Simulation summary

compound & space group & system & functional & remark & result & lab value \\
\hline
Ba2GaNbO6 & Pmm2 & - & PET-OMAD-S (machine-learned potential) & doubtful & compression modulus 150 GPa & - \\
cubic CaTiO3 & Pm-3m & - & GGA-PBEsol & - & volume 11.4 Å³/atom & CaTiO3 (Pnma): volume = 11.17 Å³/atom (diffraction) \\
intermetallic Fe5Pd2PtNi2 & P4mm & - & PET-OMat-S (machine-learned potential) & - & lowest optical phonon frequency at Γ (imaginary shown as negative) 58.43 cm-1 & - \\
hexagonal MnTe & - & (0001) plane strained biaxially by -2% & GGA-PBE & - & calculated density 6.508 g/cm³; (0001) out-of-plane strain 1.745 % & unstrained MnTe (hexagonal, P63/mmc): density = 6 g/cm³ (298 K) \\
ordered Mg0.5Zn0.5Te & P3m1 & (0001) plane strained biaxially by -1% & HSE06 & - & calculated lowest direct band-gap energy E_dir 2.143 eV & - \\
tin hafnium oxide SnHfO4 & P-42_1m & - & r²SCAN & - & compression modulus 217 GPa & - \\
T1-phase NaNbO3 & Cmcm & - & HSE06@PBE & - & calculated lowest direct band-gap energy E_dir 3.629 eV & NaNbO3 (Pbcm): smallest direct gap = 4.45 eV (295 K, spectroscopic ellipsometry) \\
platinum palladium selenide PtPdSe4 & P2_1/c & - & LDA & doubtful: the gap is so narrow that the bands may be crossed or inverted & calculated lowest direct band-gap energy E_dir 0.410 eV & - \\
InAl3As4 & P-4m2 & on the lattice of GaAl3As4 & HSE06@PBE & - & calculated energy gap 1.98 eV & - \\
2H-MoTe2 & P63/mmc & +1% biaxial strain in the (0001) plane & LDA & - & strain energy per atom 2.503 meV per atom; avg. in-plane stress (+ = tension) 1.599 GPa & - \\
Co2PBr & P-6m2 & -1.5% biaxial strain in the (0001) plane & r²SCAN & doubtful & D(E) averaged from about 0.2 eV below to about 0.2 eV above EF 0.312 states/eV per atom & - \\
NaLiTaNbO6 & R3 & - & GGA-PBEsol & - & hole conductivity effective mass (directional harmonic mean) 2.327 m0 & - \\
CsHClF & Ima2 & -1% biaxial strain in the (010) plane & GGA-PBEsol & - & lowest optical phonon frequency at Γ (imaginary shown as negative) 37.03 cm-1; one-third of the trace of the high-frequency dielectric tensor 2.390; n_avg (long-wavelength limit, mean over directions) 1.546 & - \\
cubic ZnS & - & (001) biaxial strain, ε∥ = -3.6%, ε⊥ = 0 & GGA-PBEsol & - & lowest optical phonon frequency at Γ (imaginary shown as negative) 311.7 cm-1 & - \\
ordered Hf0.25Ti0.75Si & Pm & (001) plane strained biaxially by -3% & GGA-PBEsol & - & D(E) averaged from about 0.2 eV below to about 0.2 eV above EF 0.316 states/eV per atom & - \\
vanadium boride VB2 & P6/mmm & with the lattice vectors of TaB2 & r²SCAN & - & D(E) averaged from about 0.2 eV below to about 0.2 eV above EF 0.553 states/eV per atom; Fermi velocity averaged over the Fermi surface 3.873 10⁵ m/s; Voigt–Reuss–Hill shear modulus 147.8 GPa; VRH-averaged elastic modulus E 330.3 GPa; elastic tensor component C11 460.6 GPa; elastic tensor component C12 40.69 GPa & unstrained VB2 (P6/mmm): Young's modulus = 510 GPa \\
L12 Pd3Pt & - & with the lattice vectors of Pd3Fe & r²SCAN & - & D(E) averaged from about 0.2 eV below to about 0.2 eV above EF 1.743 states/eV per atom; Fermi velocity averaged over the Fermi surface 2.925 10⁵ m/s & - \\
monoclinic Sc2O3 & - & - & GGA-PBE & doubtful: it includes the strain energy of another functional's geometry & formation energy per atom -3.48 eV atom⁻¹ & Sc2O3 (Ia-3): formation enthalpy = -1905 kJ/mol \\
ZnNS3 & C2/m & - & PBE+D3(BJ) & - & volume 16.7 Å³/atom & - \\
platinum sulfide PtS2 & P-3m1 & (0001) plane strained biaxially by +2% & rVV10 & - & calculated lowest direct band-gap energy E_dir 0.920 eV & - \\
hafnium niobium nitride HfNb3N4 & C2/m & - & r²SCAN & - & formation energy per atom -1.50 eV atom⁻¹ & - \\
Sc8InGaAl2N12 & P-1 & (001) plane strained biaxially by -1.5% & r²SCAN & - & volume 10.6 Å³/atom & - \\
Cs2La2Sb2O & Imm2 & - & GGA-PBE & - & calculated density 5.300 g/cm³; mean distance to the closest neighbouring atom 2.891 Å; lattice parameter along the a axis 5.024 Å; b lattice parameter 5.465 Å; unit-cell edge length c 18.33 Å; average distance from the Cs site to its first coordination shell 3.761 Å & - \\
aluminum indium nitride AlIn2N3 & P-3m1 & - & GW (G0W0@PBE) & - & calculated energy gap 1.62 eV & - \\